DFT results

Formula & Symmetry & Method & Volume [Å3/atom] & measured \\
\hline
YNi2B2C & I4/mmm & GGA-PBE & 11 & - \\
TaB (tantalum monoboride) & Fm-3m & SevenNet-l3i5 (machine-learned potential) & 12 & TaB (Cmcm): volume = 11.21 Å³/atom (diffraction) \\
Mg3S2Se & P3m1 & MACE-MPA-0 (machine-learned potential) & 25 & - \\
K6Si2O7 & P21/c & GGA-PBE & 18 & volume = 17.05 Å³/atom (diffraction) \\
In2BAlN4 & Cm & LAK & 12 & - \\
TaNb5C2N4 & C2/m & GGA-PBE & 11 & - \\
Sr2ZrTiO6 & Amm2 & GGA-PBEsol & 13 & - \\
Sc5YN6 & P4/mmm & PET-OMat-S+D3(BJ) (machine-learned potential) & 12 & - \\